Task: estimate the evGW@r2SCAN result for Ge substituting for Sn in tetragonal SnMnAg2S4 in No. 82 (1 out of 4).
Answer: theoretical widest gap near the Fermi level 1.760 eV and theoretical gap between filled and empty levels 1.760 eV
As measured, undoped SnMnAg2S4 (monoclinic) has a band gap of 2.0 eV.

Q: What does DFT-PBEsol give for Zn substituting for Al in tialite (TiAl2O5) (1 out of 12)?
A: The theoretical widest gap near the Fermi level is 2.824 eV and the theoretical gap between filled and empty levels is 0.100 eV.

Q: What does PBE0-1/3+SOC give for Si4CGe3 in Pmm2 (remark: doubtful: the k-mesh, or the interpolation on it, may be too coarse)?
A: The theoretical widest gap near the Fermi level is 0.811 eV and the theoretical gap between filled and empty levels is 0.811 eV.

Task: estimate the evGW0@PBEsol result for Cd substituting for Hg (3-fold site) in BaHgSe2 in Pmc21 (12.5% Cd).
Answer: theoretical widest gap near the Fermi level 1.742 eV and theoretical gap between filled and empty levels 1.742 eV
When undoped BaHgSe2 (Pmc21) is measured, the band gap is 1.56 eV (optical diffuse reflectance spectroscopy).

Q: What does hybrid DFT (HSE06) give for a neutral H-site vacancy (12-fold site) in tetragonal CdBa2H6 in No. 139 (45 atoms per supercell)?
A: The theoretical widest gap near the Fermi level is 1.621 eV, the theoretical gap between filled and empty levels is 0.468 eV, the net spin moment of the cell is 1 μB and the largest spin moment on one atom is 0.036 μB.

Task: estimate the HSE06+D3(BJ) result for triclinic ordered Bi2S0.5Te2.5 in No. 1.
Answer: theoretical widest gap near the Fermi level 0.889 eV and theoretical gap between filled and empty levels 0.889 eV

Task: estimate the RS-DDH result for hexagonal YLa3O6 in No. 187.
Answer: theoretical widest gap near the Fermi level 3.975 eV and theoretical gap between filled and empty levels 3.975 eV

Task: estimate the DD-RSH-CAM result for Se substituting for S (site 1 of 2) in TaS2H in R3m (1 in 14).
Answer: theoretical widest gap near the Fermi level 2.718 eV and theoretical gap between filled and empty levels 2.718 eV

Q: What does N12-SX give for a neutral Ga-site vacancy (next to 2 As and 2 P) in orthorhombic ordered In0.5Ga0.5P0.75As0.25 in No. 38 (32 atoms per supercell) (remark: doubtful: a hybrid seldom loses a moment, so this one has probably kept a false state from its start)?
A: The theoretical widest gap near the Fermi level is 1.257 eV, the theoretical gap between filled and empty levels is 0.000 eV, the net spin moment of the cell is 0.000 μB and the largest spin moment on one atom is 0.000 μB.

Task: estimate the hybrid DFT (HSE06) result for Y substituting for Mg in monoclinic ZnCdMgO3 in No. 12 (1 out of 6).
Answer: theoretical widest gap near the Fermi level 1.825 eV and theoretical gap between filled and empty levels 0.000 eV

Q: What does HSE06+D3 give for monoclinic SbS2 in No. 12?
A: The theoretical widest gap near the Fermi level is 1.808 eV and the theoretical gap between filled and empty levels is 1.808 eV.

Q: What does PBE0 give for 15R-ZnS in No. 160?
A: The theoretical widest gap near the Fermi level is 4.145 eV and the theoretical gap between filled and empty levels is 4.145 eV.
Experiment gives ZnS (phase not stated) a band gap of 3.7 eV (bulk).

Task: estimate the DFT (r2SCAN) result for a neutral Al-site vacancy in orthorhombic AlSc5N6 in No. 47 (48 atoms per supercell).
Answer: theoretical widest gap near the Fermi level 0.722 eV and theoretical gap between filled and empty levels 0.000 eV

Q: What does BEEF-vdW give for a neutral S-site vacancy (next to 2 Hf and 1 Zr) in triclinic SnZr2Hf2S10 in No. 2 (30 atoms per supercell)?
A: The theoretical widest gap near the Fermi level is 0.601 eV and the theoretical gap between filled and empty levels is 0.028 eV.

Task: estimate the r2SCANh result for cubic TaAlBa2O6 in No. 225.
Answer: theoretical widest gap near the Fermi level 4.948 eV and theoretical gap between filled and empty levels 4.948 eV

Task: estimate the ωB97X result for Br substituting for O (site 3 of 3) in double perovskite TiLa2MgO6 (1 out of 24) (remark: doubtful: the run may have ended in a false, metastable or unconverged electronic or spin state).
Answer: theoretical widest gap near the Fermi level 3.547 eV and theoretical gap between filled and empty levels 0.000 eV

Task: estimate the PBE0-1/3 result for a neutral O-site vacancy (site 2 of 2) in monoclinic NpNa5O6 in No. 12 (36 atoms per supercell) (remark: doubtful).
Answer: theoretical widest gap near the Fermi level 3.755 eV

Task: estimate the hybrid DFT (HSE06) result for Sn substituting for Cr in triclinic MoVCrO7 in No. 2 (1 out of 4).
Answer: theoretical widest gap near the Fermi level 1.847 eV, theoretical gap between filled and empty levels 1.847 eV, net spin moment of the cell 10 μB and largest spin moment on one atom 2.573 μB

Q: What does DFT (LDA) give for a neutral Se vacancy (site 2 of 2) in Se2S in P21 (48-atom cell)?
A: The theoretical widest gap near the Fermi level is 0.519 eV and the theoretical gap between filled and empty levels is 0.519 eV.

Q: What does HSE12s give for Ga substituting for Si in SiP2O7 in P21/c (1 in 4)?
A: The theoretical widest gap near the Fermi level is 7.334 eV, the theoretical gap between filled and empty levels is 0.000 eV, the net spin moment of the cell is 1 μB and the largest spin moment on one atom is 0.113 μB.

Q: What does PBEsol0 give for a neutral Li-on-Y antisite in LiYF4 in I41/a (24-atom cell) (remark: doubtful: the cell, or its vacuum, may be too small for this result)?
A: The theoretical widest gap near the Fermi level is 6.453 eV and the theoretical gap between filled and empty levels is 3.457 eV.
Experiment gives undoped LiYF4 (scheelite, I41/a) a band gap of 10.0 eV.

Task: estimate the DD-r2SCANH result for Bi substituting for As in tetragonal Ag2NaAsO4 in No. 121 (1 out of 4).
Answer: theoretical widest gap near the Fermi level 2.593 eV and theoretical gap between filled and empty levels 2.593 eV

Q: What does hybrid DFT (HSE06) give for ferroelectric NbLiO3 in No. 161?
A: The theoretical widest gap near the Fermi level is 5.029 eV and the theoretical gap between filled and empty levels is 5.029 eV.
Experiment gives it an optical gap of 3.9 eV (single crystal).

Task: estimate the hybrid DFT (HSE06) result for Ga substituting for V in wolframite-type InVO4 in P2/c (1 in 4).
Answer: theoretical widest gap near the Fermi level 1.734 eV, theoretical gap between filled and empty levels 1.734 eV, net spin moment of the cell 2 μB and largest spin moment on one atom 0.842 μB